Computed values

1. Ti$_{2}$VWSi$_{8}$ (C222, No. 21), (001) biaxial strain, ε = -2%: PBE density of states N(E) averaged over approximately E$_{F}$ ± 0.4 eV 0.363 states/eV per atom, ΔE vs. the undeformed cell 14.91 meV/atom, mean biaxial stress (tension positive) -8.871 GPa
2. yttrium titanium oxysulfide (I4/mmm, No. 139), pressure: 12 GPa: HSEsol calculated band-gap energy 1.76 eV; vs observed: Y2Ti2O5S2 (Ruddlesden-Popper type layered perovskite, tetragonal, I4/mmm) at ambient pressure: band gap = 1.9 eV (powder, UV-vis diffuse reflectance spectroscopy)
3. Pb$_{2}$SSe (Pmm2, No. 25), pressure: 1.5 GPa: rVV10 H − H(P4/nmm) 3.57 meV/atom
4. face-centered cubic titanium: LDA density of states N(E) averaged over approximately E$_{F}$ ± 0.2 eV 1.587 states/eV per atom, mean Fermi velocity ⟨v$_{F}$⟩ 3.770 10⁵ m/s, isotropic shear modulus μ (Hill approximation) 33.44 GPa, Hill-averaged Young's modulus 91.89 GPa, C11 141.2 GPa, C12 111.8 GPa; vs observed: Ti (alpha, hcp, P63/mmc): shear modulus = 44 GPa (commercially pure); Ti (hcp, P63/mmc): Young's modulus = 120 GPa
5. Al$_{3}$P$_{2}$As (Imm2, No. 44), (001) biaxial strain, ε = +0.8%: PET-MAD-S 1.6 (machine-learned potential) mean atomic volume 21.5 Å3/atom
6. HfPtSe$_{2}$Te$_{2}$ (P3m1, No. 156): r2SCAN+rVV10 ΔE$_{f}$ -0.82 eV per atom
7. MgCu$_{2}$O$_{4}$ (I4$_{1}$/a, No. 88): revPBE+D3(BJ) hole effective mass (harmonic mean over directions) 2.885 m₀
8. fluorite-type PtSn2 (Fm-3m): optB86b-vdW density of states N(E) averaged over approximately E$_{F}$ ± 0.2 eV 0.359 states/eV per atom, mean Fermi velocity ⟨v$_{F}$⟩ 8.831 10⁵ m/s, isotropic shear modulus μ (Hill approximation) 24.05 GPa, Hill-averaged Young's modulus 66.75 GPa, C11 141.2 GPa, C12 78.00 GPa
9. MgSi$_{2}$ (R$\bar{3}$m, No. 166), uniaxial [0001] strain of +0.8%: CHGNet 0.3.0 (machine-learned potential) ΔE vs. the undeformed cell 0.271 meV/atom, uniaxial stress (+ tensile, − compressive) 0.458 GPa
10. PtNiGeSi (Pmn2$_{1}$, No. 31): PET-OMat-S (machine-learned potential) ΔE$_{f}$ -0.46 eV per atom
11. TiSiC2 (P3m1), +3% uniaxial strain along [1-100]: PBE mean atomic volume 12.0 Å3/atom
12. MnZrCaSrO6 (Pmmm, No. 47): PBEsol calculated band-gap energy 0.00 eV
13. Cd$_{4}$SnSe$_{4}$Te (R3m, No. 160): r²SCAN calculated band-gap energy 0.00 eV
14. HfTeF$_{2}$ (P4/mmm, No. 123), (001) biaxial strain, ε = -2%: PET-MAD-S 1.6 (machine-learned potential) mean atomic volume 23.0 Å3/atom
15. Na$_{2}$LiCo$_{3}$O$_{6}$ (C2/m, No. 12), (001) biaxial strain, ε = +1.5%: PET-OMat-S (machine-learned potential) ΔE vs. the undeformed cell 2.911 meV/atom, mean biaxial stress (tension positive) 3.292 GPa
16. ditantalum pentoxide (Cmmm, No. 65), optimized from a Cmmm geometry: PBEsol (remark: doubtful) static relative permittivity 126.7; vs observed: Ta2O5 (phase not stated): static permittivity = 26 (approximate)